## trigonal tellurium [P3₁21], ε_[112̄0] = +2%, uniaxial
PBE+D3(BJ) results
remark: without LO-TO splitting
highest-frequency Γ mode without LO–TO splitting: 128 cm^-1
measured: unstrained Te (P3221): highest zone-centre phonon = 141 cm⁻¹ (Raman at room temperature)

## Ba₂Hf₂Se₃Te₃ [P6̄m2], under 2 GPa
PBE results
average volume per atom: 30.5 Å³ per atom

## Li₃AuBr₄ [I4/mmm]
PET-OMAD-S (machine-learned potential) results
ΔEf: -1.19 eV/atom

## Swarts reagent [Fm3̄m]
PBE results
remark: doubtful
hole eff. mass (directional harmonic avg.): 0.792 m_0